First-principles data

AlY₄As₅ in I4/m, tetragonal
functional: HSE06
theoretical VBM–CBM gap: 0.00 eV

Pd₃RuGe₂Si₂ in P4mm, tetragonal
functional: BLYP
theoretical VBM–CBM gap: 0.00 eV

Zn5HgSe6 in P1
functional: r2SCANh
theoretical VBM–CBM gap: 1.34 eV

FeMoSe4Cl in P4/nmm
functional: sX-LDA
theoretical VBM–CBM gap: 0.00 eV

SnAu₂Sb in P4/mmm, tetragonal
functional: MS-PBEl
theoretical VBM–CBM gap: 0.00 eV

Y2MnRu2 in Immm
functional: PBEsol
theoretical VBM–CBM gap: 0.00 eV

TiSn3S7Se in R3m, +1% uniaxial strain along [0001]
functional: HSE06
theoretical VBM–CBM gap: 1.29 eV

Cd₃IrTa₄ in Pmmm, orthorhombic
functional: r2SCAN
theoretical VBM–CBM gap: 0.00 eV

NiTa₇ in Im-3m, cubic, (110) biaxial strain, ε∥ = +2.25%, ε⊥ = 0
functional: PBEsol
theoretical VBM–CBM gap: 0.00 eV

iron telluride (FeTe) in P6₃/mmc, hexagonal
functional: rSCAN
theoretical VBM–CBM gap: 0.00 eV

As₃N₅ in C2/c, monoclinic, at 5 GPa
functional: HSE12
theoretical VBM–CBM gap: 4.12 eV

fergusonite lutetium niobate, uniaxial [010] strain of +1%
functional: HSE06
theoretical VBM–CBM gap: 5.30 eV

ZrCrSi4C6 in Pmm2, -2% uniaxial strain along [001]
functional: PBEsol
theoretical VBM–CBM gap: 0.00 eV

RbNiO6I in P312, at 4.5 GPa
functional: HSE06
theoretical VBM–CBM gap: 3.33 eV

silicon carbide (SiC) in P3m1, trigonal
functional: r2SCAN+rVV10
theoretical VBM–CBM gap: 1.31 eV
observed: SiC (8-layer polytype, P63mc): band gap = 2.8 eV (optical)

Ag₃I₂ClBr₆ in C2/m, monoclinic
functional: PBEsol0
theoretical VBM–CBM gap: 1.90 eV

ZnHg₂CdTe₄ in R3m, rhombohedral, at the lattice parameters of MgHg₂ZnTe₄
functional: GW (G0W0@r2SCAN)
theoretical VBM–CBM gap: 0.74 eV

Kr in P63/mmc, at 4 GPa
functional: MS-B86bl
theoretical VBM–CBM gap: 8.75 eV
observed: Kr (solid, Fm-3m) at ambient pressure: band gap = 11.7 eV (20 K, optical absorption)

zinc diarsenide (ZnAs₂) in P-3m1, trigonal
functional: HSE06
theoretical VBM–CBM gap: 0.00 eV
observed: ZnAs2 (P21/c): band gap = 0.92 eV

RbInMo2O8 in P-3m1
functional: MS2
theoretical VBM–CBM gap: 4.55 eV

BiCuRb₂Cs₃Sb in R3m, rhombohedral, at 2 GPa
functional: PBEsol
theoretical VBM–CBM gap: 1.12 eV

CoIr₂Nb in Ama2, orthorhombic
functional: rMS-RPBEl
theoretical VBM–CBM gap: 0.00 eV

Ge₂H₁₂B₂N₂ in P2₁/c, monoclinic
functional: vdW-DF3-opt1
theoretical VBM–CBM gap: 3.87 eV

Mo₃NbSSe₇ in P3m1, trigonal, biaxially strained by +0.8% in the (0001) plane
functional: HSE06
theoretical VBM–CBM gap: 0.00 eV